Simulation summary

SiC (silicon carbide) (P-6m2, #187), +1% uniaxial strain parallel to [1-100] / DFT-HSE06 / calculated band gap: 2.49 eV [measured: unstrained SiC (6H): band gap = 3.03 eV (indirect; same value listed for 0 K and room temperature)]
α-silicon nitride, +2.4% uniaxial strain parallel to [11-20] / DFT-PBE / calculated band gap: 4.40 eV [measured: unstrained Si3N4 (P31c): optical gap = 5.6 eV (powder, diffuse reflectance edge)]
WReS2Se2 (P-6m2), -0.8% biaxial strain in the (11-20) plane / PBE+D3(BJ) / calculated band gap: 0.00 eV
AgRb2SbCl6 (Fm-3m, #225), biaxially strained by +1.2% in the (111) plane / DFT-PBEsol / calculated band gap: 1.04 eV
orthorhombic CaHfO3 (Pnma), +1.5% biaxial strain in the (100) plane / PW91 / calculated band gap: 4.66 eV
Pt3Cd3SnSb (Pm), -2% biaxial strain in the (100) plane / DFT-PBE / calculated band gap: 0.00 eV
Bi4Mg4SrBa (P-3m1, #164) / HSE06@PBE / calculated band gap: 1.00 eV
SnAsGe2 (Pmm2), at 8 GPa / DFT (LDA) / calculated band gap: 0.00 eV